Simulation summary

| Compound | Symmetry | Case | Theory | Remark | Result | measured |
|---|---|---|---|---|---|---|
| Mo2SSe3 | P-3m1 | -0.75% biaxial strain in the (0001) plane | GFN1-xTB (tight binding) | doubtful: it relaxed to a cell whose proportions differ from the given one's by over 8% | hole mass (harmonic mean over directions) 1.091 m_e; energy relative to the unstrained cell 1.114 meV/atom; mean in-plane stress, positive in tension -1.230 GPa | - |
| LiTaO3 | Pnma, no. 62 | - | r2SCAN | - | volume 10 Å³ per atom | LiTaO3 (R3c): volume = 10.57 Å³/atom (293 K, diffraction) |
| TiMoPt3Co3 | P-4m2, no. 115 | - | LDA | - | density of states within about 0.2 eV of the Fermi level 0.855 states/eV per atom; spin polarisation near the Fermi level -10.04 %; largest spin moment on one atom 0.491 μB | - |
| 1T-RhTe2 | - | under biaxial strain of -1.2% in the (0001) plane | PET-MAD-S 1.6 (machine-learned potential) | without LO-TO splitting | highest zone-center phonon frequency 179 cm⁻¹ | - |